DFT results

HSE06@PBE predicts that InGa$_3$Se$_3$S [#156] (at 6 GPa) has a calculated energy band gap of 1.31 eV. LDA predicts that WRe$_3$STe$_7$ [#6] has a calculated energy band gap of 0.00 eV. LDA gives brucite-type H$_2$CdO$_2$ (-1.5% uniaxial strain along [0001]) a calculated energy band gap of 1.44 eV. Experiment gives H2CdO2 (P-3m1) a band gap of 4.45 eV (nanostructure, 40 nm, optical absorption). r2SCAN predicts that MgAuGa [#189] (+2% biaxial strain in the (11-20) plane, other dimensions held) has a calculated energy band gap of 0.00 eV. LDA predicts that ReSeTe [#156] (on the lattice of WSeTe) has a calculated energy band gap of 0.00 eV. r2SCAN predicts that novgorodovaite (CaCH$_2$O$_3$Cl) (-1% biaxial strain in the (001) plane) has a calculated energy band gap of 3.97 eV. PBE gives Na$_2$Si$_2$O$_5$ [#123] (+1% biaxial strain in the (100) plane) a calculated energy band gap of 1.40 eV. r²SCAN+rVV10 gives Ba2ScNbO6 [Pmm2] a calculated energy band gap of 1.69 eV. PBEsol predicts that Zn$_4$S$_3$O [#8] (+1.2% biaxial strain in the (010) plane) has a calculated energy band gap of 0.55 eV. HSE06@PBE gives ZnSe [#186] (on the lattice of ZnS) a calculated energy band gap of 3.15 eV. In the lab, unstrained ZnSe (phase not stated) shows a band gap of 2.82 eV (direct (Γ), extrapolated to 0 K). WC gives NiMnSb [I-4m2] (remark: not the ground state) a calculated energy band gap of 0.00 eV. Experiment gives NiMnSb (C1_b half-Heusler, F-43m) a band gap of 0 eV (metallic, no gap). LDA predicts that Ca4GeN4 [P21/c] (+3% biaxial strain in the (010) plane) has a calculated energy band gap of 1.37 eV. HSE06 gives an atomically thin sheet of CuF$_2$ (on the lattice of AgF2) a calculated energy band gap of 3.84 eV. r2SCAN predicts that h-MgO has a calculated energy band gap of 4.05 eV. When MgO (rocksalt, Fm-3m) is measured, the band gap is 7.77 eV (300 K). LDA predicts that 3C-GeC has a calculated energy band gap of 1.74 eV. HSE06@PBE gives AuSi$_2$N$_3$ [#36] (+2.4% biaxial strain in the (100) plane, other dimensions held) a calculated energy band gap of 2.68 eV. TPSS predicts that eta2-AlCu (+4.5% uniaxial strain along [001]) has a calculated energy band gap of 0.00 eV. Measurements on unstrained AlCu (C2/m) find a band gap of 0 eV (metallic, no gap). r2SCAN gives Ba$_2$SbNbTe$_6$ [#164] (remark: doubtful: so small a gap may close between the k-points) a calculated energy band gap of 0.03 eV. HSE06@PBE predicts that rhombohedral BiAlO3 [R3c] (+3.6% shear strain between [0001] and [1-100]) has a calculated energy band gap of 4.00 eV. PBE+D3(BJ) gives ordered Mg$_{0.5}$Cd$_{0.5}$Te [#160] a calculated energy band gap of 1.41 eV. GW (G0W0@PBE) gives H$_4$SnN$_2$F$_2$ [#12] a calculated energy band gap of 5.54 eV. r²SCAN+rVV10 gives GaAlO3 [Cm] a calculated energy band gap of 3.56 eV. In the lab, GaAlO3 (alloy, R-3c) shows a band gap of 6.45 eV (film, XPS energy-loss onset). B3LYP gives In$_3$GaSe$_3$S [#156] (-4.5% biaxial strain in the (0001) plane) a calculated energy band gap of 2.45 eV. rSCAN gives KPt$_2$S$_3$ [#166] a calculated energy band gap of 1.40 eV.